Computed values

Measurements on unstrained PdCoO2 (delafossite 3R, R-3m) find a = 2.831, c = 17.746 Å (hexagonal setting, powder X-ray diffraction). We ran r²SCAN on delafossite PdCoO2 (space group R-3m) (+2% uniaxial strain along [0001]) and found that its unit-cell edge length a is 2.810 Å, its lattice parameter c is 18.11 Å, its ρ is 7.937 g/cm³, its avg. NN distance r<sub>NN</sub> is 1.932 Å, its shortest Pd–neighbor distance in the first coordination shell is 2.034 Å and its longest Pd bond length in the first coordination shell is 2.034 Å.
We ran r²SCAN on SrSmNi<sub>2</sub>O<sub>5</sub> (space group Pmma) (remark: 4f levels left out) and found that its computed k-mesh bandgap (can be wider than the actual bandgap, values under 0.1 eV given as 0) is 0.00 eV.
When Mg<sub>3</sub>LuTe<sub>4</sub> (space group Cmmm) is calculated with PBEsol+SOC, the mean density of states in a window of roughly ±0.2 eV centred on E<sub>F</sub> is 0.359 states/eV per atom.
When NpB2Ge (space group R-3m) is calculated with HSE, the net magnetization is 0.9 Bohr magnetons per atom.
When NbTaGe (space group I4/mmm) is calculated with HSE12s, the computed bandgap energy is 0.0 eV.
In the lab, Ni2Al3 (P-3m1) shows a density of 4.9 g/cm³. When Ni<sub>2</sub>Al<sub>3</sub> (space group I4/mmm) is calculated with r²SCAN, the ρ is 5.283 g/cm³, the avg. NN distance r<sub>NN</sub> is 2.455 Å, the unit-cell edge length a is 2.956 Å, the lattice parameter c is 14.27 Å and the mean distance d<sub>avg</sub> of the 14 nearest atoms from the Ni site is 2.688 Å.
When MnIn<sub>2</sub>SnO<sub>6</sub> (space group R3) (under biaxial strain of -1.5% in the (10-10) plane) is calculated with r²SCAN, the lattice parameter c is 14.27 Å, the ρ is 6.784 g/cm³, the avg. NN distance r<sub>NN</sub> is 2.077 Å, the shortest Mn–neighbor distance in the first coordination shell is 2.083 Å, the longest Mn bond length in the first coordination shell is 2.345 Å and the ε<sub>⊥</sub> (normal to the (10-10) plane) is 1.437 %.
When Mg<sub>2</sub>CdBN<sub>3</sub> (space group P6<sub>3</sub>/mmc) is calculated with r²SCAN, the lowest zone-centre optic mode frequency (negative when imaginary) is 38.00 cm-1.
When BaMgAg<sub>2</sub>Al (space group I-4m2) (+1% uniaxial strain parallel to [110]) is calculated with GGA-PBEsol, the mean density of states in a window of roughly ±0.2 eV centred on E<sub>F</sub> is 0.567 states/eV per atom, the strain energy per atom is 0.242 meV per atom and the uniaxial stress (tension positive) is 0.313 GPa.
When Rb<sub>4</sub>CsI<sub>5</sub> (space group Immm) is calculated with r²SCAN, the G<sub>Hill</sub> is 5.22 GPa, the Young's modulus E in the Hill approximation is 13.47 GPa, the Poisson's ratio from the Hill-averaged bulk and shear moduli is 0.289, the isotropic aggregate V<sub>P</sub> is 2.240 km/s and the transverse wave speed c<sub>T</sub> in a polycrystalline solid is 1.219 km/s.
When Ga<sub>5</sub>Al<sub>3</sub>As<sub>8</sub> (space group Cm) is calculated with TASK, the computed direct gap E<sub>g</sub>,dir is 1.895 eV.
We ran r²SCAN on MgV<sub>3</sub>N (space group Pm-3m) (keeping the MgTi<sub>3</sub>N lattice) and found that its net magnetization is 0.8 Bohr magnetons per atom.
When AlMo (space group C2/m) is calculated with GGA-PBEsol, the formation energy from the elements is -0.1 eV atom⁻¹.
When Ca<sub>3</sub>Ag<sub>2</sub>Zn<sub>2</sub>P<sub>4</sub> (space group P-3m1) is calculated with r²SCAN, the unit-cell edge length a is 4.212 Å, the lattice parameter c is 14.51 Å, the ρ is 4.398 g/cm³ and the avg. NN distance r<sub>NN</sub> is 2.610 Å.
We ran r2SCAN+rVV10 on In<sub>2</sub>Te<sub>2</sub>S<sub>3</sub> (space group C2/m) and found that its electron effective mass m* is 0.16 m0.
We ran GW (G0W0 from PBEsol) on beta-acetonitrile (C2H3N) (space group Cmc21) (at 3 GPa) and found that its computed direct gap E<sub>g</sub>,dir is 9.874 eV.